Q: What does SevenNet-l3i5 (machine-learned potential) give for orthorhombic GeSi3 (Fmm2) (-0.5% uniaxial strain along [001])?
A: The V/N is 22.3 Å³ per atom.

Q: What does LDA give for orthorhombic Sn2BiTaO6 (Pmm2) (remark: doubtful: it includes the strain energy of another functional's geometry)?
A: The E_f is -1.91 eV per atom.

Q: What does r2SCAN give for tetragonal ZrPb4Ge5 (I-4)?
A: The mass density is 6.778 g/cc, the ⟨d_NN⟩ is 2.708 Å, the unit cell dimension a is 9.980 Å, the unit-cell edge length c is 6.312 Å and the mean Zr-site bond distance (CN = 4) is 2.670 Å.

Q: What does LDA give for hexagonal MnCoGe (P63/mmc) (-1% biaxial strain in the (0001) plane)?
A: The net spin moment is 1.01 μB/atom.
In the lab, MnCoGe (hexagonal Ni2In-type, P63/mmc) shows a saturation moment per atom of 0.9267 μB (literature measurement).